Computed values

Calculations on Li<sub>4</sub>La<sub>3</sub>Au<sub>4</sub> (Immm) with r2SCAN yield a ΔE<sub>f</sub> of -0.64 eV atom⁻¹.
With r2SCAN, we obtain for half-Heusler LiMgSb (F-43m) a mass per unit volume of 3.48 g/cm³, an energy relative to competing phases of -85 meV atom⁻¹ and an E<sub>coh</sub> of 2.65 eV atom⁻¹.
With r2SCAN+rVV10, we obtain for Sr<sub>3</sub>Zn (P4/mmm) a mass per unit volume of 3.32 g/cm³, an energy relative to competing phases of 16 meV atom⁻¹, an E<sub>coh</sub> of 1.96 eV atom⁻¹ and a D(E<sub>F</sub>) of 0.80 per eV per atom.
Calculations on the neutral V<sub>N</sub> defect in NaHf<sub>2</sub>N<sub>3</sub> (Cmcm) with r2SCAN yield a change in net spin moment caused by a single vacancy of 0.00 μB.
Calculations on CaGa2O4 (Fd-3m) with r2SCAN+U, scaled to measurement yield a Mn²⁺ emission energy (r2SCAN+U) of 2.42 eV.
With an independent-particle absorption spectrum (r2SCAN, shifted to G0W0's gap), we obtain for Sr4ZrN4 (P-1) (gap: G0W0, wavelength: 589, thickness: 500) a calculated optical absorption edge minus bandgap of 0.72 eV, a n(589 nm) of 2.55 and a birefringence Δn at 589 nm of 0.109.
With r2SCAN, we obtain for a neutral Ga vacancy in MgPt2Ga2 (Pmmn) a change in net spin moment caused by a single vacancy of 0.00 μB.
Experiment gives CeIn3 (Pm-3m) a volume of 25.80 Å³/atom (diffraction). With r2SCAN, we obtain for CeIn<sub>3</sub> (Pm-3m) a V/N of 25.9 A^3/atom.